1. Ta2Pd (I4/mmm): r2SCAN (remark: without LO-TO splitting) maximum zone-center phonon frequency (no LO-TO splitting) 172 cm⁻¹
2. CsKNaRbS2 (Pmm2): PBEsol average ε_∞ 3.761, n_∞ (orientational average) 1.939
3. CdS3TeZn3 (Cm), +3% uniaxial strain along [100]: mTASK calculated band gap 1.7 eV
4. Mg3Mn2HgS6 (P3m1): LDA+U (remark: not the ground state) net magnetization 0.8 μB/atom
5. Ge2Ta3Zr (Fmm2): PBEsol average volume per atom 17 A^3/atom
6. Se3S (P1): HSE06+D3 average volume per atom 31 A^3/atom
7. H6HfK2 (P-62m), +1.5% biaxial strain in the (0001) plane, other dimensions held: N12-SX calculated E_g (direct) 5.319 eV
8. orthorhombic O4SnW, +1.5% biaxial strain in the (100) plane: HSE06 lattice constant a 5.611 Å, lattice parameter b 11.88 Å, c lattice constant 5.106 Å, density 7.155 g/cm3, mean NN distance 1.886 Å, shortest Sn–neighbor distance in the first coordination shell 2.198 Å; vs experimental value: O4SnW (Pnna): a = 5.627, b = 11.649, c = 4.997 Å (diffraction, on the paper's own axes)
9. HfSe2Te2Ti (Pm), +1% biaxial strain in the (100) plane: LDA average DOS within approximately ±0.2 eV of the Fermi level 0.339 states/eV per atom
10. La2Mg2Pd (I4/mmm): HSE06 average DOS within approximately ±0.2 eV of the Fermi level 0.646 states/eV per atom
11. Al4AsP2Sb (P-4m2): LDA average volume per atom 23 A^3/atom
12. La2RuSe (P4/mmm): MACE-MPA-0 (machine-learned potential) lowest zone-center optical phonon frequency (negative if imaginary) -70.38 cm⁻¹